Task: estimate the DFT (r2SCAN) result for A15 V3Si in Pm-3n (remark: without LO-TO splitting).
Answer: highest-frequency Γ mode without LO–TO splitting 350 cm-1

Task: estimate the DFT-PBE result for wurtzite CdS (+1.6% (0001) biaxial strain) (remark: without LO-TO splitting).
Answer: highest-frequency Γ mode without LO–TO splitting 276 cm-1
In the lab, CdS (F-43m) shows a highest zone-centre phonon of 246 cm⁻¹ (film, 4.1 nm, 100 K, in situ resonant Raman).

Task: estimate the MACE-MPA-0 (machine-learned potential) result for Sr2TiNbO6 (strontium titanium niobium oxide) in Fm-3m (remark: without LO-TO splitting).
Answer: highest-frequency Γ mode without LO–TO splitting 729 cm-1

Task: estimate the DFT-PBEsol result for L12 PdFe3 in Pm-3m (remark: without LO-TO splitting).
Answer: highest-frequency Γ mode without LO–TO splitting 291 cm-1

Task: estimate the DFT-PBEsol result for ordered AlAs0.5Sb0.5 in R3m (+2.4% (10-10) biaxial strain) (remark: without LO-TO splitting).
Answer: highest-frequency Γ mode without LO–TO splitting 338 cm-1

Task: estimate the MACE-MPA-0 (machine-learned potential) result for Ti4Cr4CN7 in Amm2 (remark: without LO-TO splitting).
Answer: highest-frequency Γ mode without LO–TO splitting 511 cm-1

Q: What does EAM (force field) give for fluorite-type Al2Cu in Fm-3m (-2% biaxial strain in the (001) plane) (remark: without LO-TO splitting)?
A: The highest-frequency Γ mode without LO–TO splitting is 351 cm-1.

Task: estimate the DFT-PBEsol result for Sn3N4 in P31c (remark: without LO-TO splitting).
Answer: highest-frequency Γ mode without LO–TO splitting 753 cm-1

Task: estimate the DFT-PBE result for CuAu-type In0.5Ga0.5As (remark: without LO-TO splitting).
Answer: highest-frequency Γ mode without LO–TO splitting 226 cm-1

Q: What does DFT (LDA) give for 2H-CuGaO2 in P6_3/mmc (remark: without LO-TO splitting)?
A: The highest-frequency Γ mode without LO–TO splitting is 786 cm-1.
Experimentally, CuGaO2 (rhombohedral delafossite, R-3m) has a highest zone-centre phonon of 729 cm⁻¹ (Raman spectroscopy).

Q: What does CHGNet 0.3.0 (machine-learned potential) give for tetragonal ZrO2 (-3.6% (001) biaxial strain) (remark: without LO-TO splitting)?
A: The highest-frequency Γ mode without LO–TO splitting is 650 cm-1.
Measurements on unstrained ZrO2 (tetragonal, P42/nmc) find a highest zone-centre phonon of 648 cm⁻¹ (powder, Raman spectroscopy).

Task: estimate the MACE-MPA-0 (machine-learned potential) result for K2CaTiO4 (potassium calcium titanium oxide) in Pmm2 (remark: without LO-TO splitting).
Answer: highest-frequency Γ mode without LO–TO splitting 573 cm-1

Task: estimate the rVV10 result for B2NP in P-6m2 (remark: without LO-TO splitting).
Answer: highest-frequency Γ mode without LO–TO splitting 1326 cm-1

Q: What does DFT-PBEsol give for Sr2HfSnO6 (strontium hafnium tin oxide) in Fm-3m (remark: without LO-TO splitting)?
A: The highest-frequency Γ mode without LO–TO splitting is 842 cm-1.

Q: What does MACE-MPA-0 (machine-learned potential) give for InAu7O4 in C2/m (remark: without LO-TO splitting)?
A: The highest-frequency Γ mode without LO–TO splitting is 499 cm-1.

Q: What does DFT-PBE give for TiTaC (titanium tantalum carbide) in P3m1 (remark: without LO-TO splitting)?
A: The highest-frequency Γ mode without LO–TO splitting is 622 cm-1.